First-principles data

## K3HoY2Se6 (space group C2/m)
r2SCAN+rVV10 results
remark: 4f levels left out
computed Eg: 2.27 eV

## Bi3AgO6 (space group No. 10)
DFT-HSE06 results
computed Eg: 1.51 eV

## α-Cu3V2O8 (space group P-1)
DFT-HSE06 results
computed Eg: 3.32 eV
measured: band gap = 2.18 eV (powder, diffuse reflectance)

## FeLiHP2O7 (space group No. 2)
DFT-HSE06 results
computed Eg: 4.31 eV

## AuRb5OBr2 (space group No. 63)
r2SCAN+rVV10 results
computed Eg: 1.65 eV

## Y2Pd3Al5 (space group Ibam)
DFT-r2SCAN results
computed Eg: 0.00 eV

## Na2SbSO4F3 (space group No. 64)
DFT-HSE06 results
computed Eg: 5.99 eV

## PtNi4Sc5 (space group No. 123)
DFT-r2SCAN results
computed Eg: 0.00 eV

## KTeOF3 (space group No. 86)
DFT-HSE06 results
computed Eg: 5.74 eV

## beta-mercuric iodate
r2SCAN+rVV10 results
computed Eg: 3.24 eV

## Rb3Ge2Br5Cl2 (space group No. 139)
DFT-HSE06 results
computed Eg: 1.34 eV

## Fe2Eu2Ge2C (space group No. 12)
DFT-r2SCAN results
computed Eg: 0.00 eV

## WTe3O12 (space group No. 2)
DFT-r2SCAN results
computed Eg: 2.50 eV

## InSbF6 (space group No. 12)
DFT-HSE06 results
computed Eg: 4.28 eV

## Fe3Na2Cl8 (space group No. 148)
r2SCAN+U results
computed Eg: 3.29 eV

## Rb4Pa3NpO12 (space group Im-3m)
DFT-HSE06 results
computed Eg: 3.31 eV

## Pd2Ni2Zr3Sb4 (space group No. 6)
DFT-HSE06 results
computed Eg: 0.00 eV

## MgZnSi (space group Pnma)
DFT-HSE06 results
computed Eg: 0.00 eV

## AlIrTiMg (space group No. 216)
GW (G0W0@r2SCAN) results
computed Eg: 1.29 eV

## Ni2Ra2RbF9 (space group No. 160)
DFT-HSE06 results
computed Eg: 6.37 eV

## C18H20CuN2O10S2 (space group No. 2)
DFT-HSE06 results
computed Eg: 3.58 eV

## Cu2YSrO5 (space group No. 123)
DFT-HSE06 results
computed Eg: 1.12 eV

## Cu8Zn3Si (space group P1)
DFT-r2SCAN results
computed Eg: 0.00 eV

## FeHfS3O12 (space group No. 9)
DFT-HSE06 results
computed Eg: 3.86 eV

## K3SbSe3 (space group No. 198)
DFT-HSE06 results
computed Eg: 3.10 eV

## Gd2(SO4)3 (space group R-3c)
DFT-HSE06 results
computed Eg: 7.62 eV

## SbPOF8 (space group No. 14)
r2SCAN+rVV10 results
computed Eg: 5.95 eV

## Fe2CuRbCl8 (space group No. 12)
DFT-HSE06 results
computed Eg: 1.80 eV

## Zn3Ag6F14 (space group No. 143)
DFT-HSE06 results
computed Eg: 0.79 eV

## GaCu6Pd (space group No. 187)
DFT-r2SCAN results
computed Eg: 0.00 eV

## cesium hydrogen monofluorophosphate (space group No. 2)
DFT-HSE06 results
computed Eg: 7.16 eV

## CaB6O10 (space group P21/c)
DFT-HSE06 results
computed Eg: 7.69 eV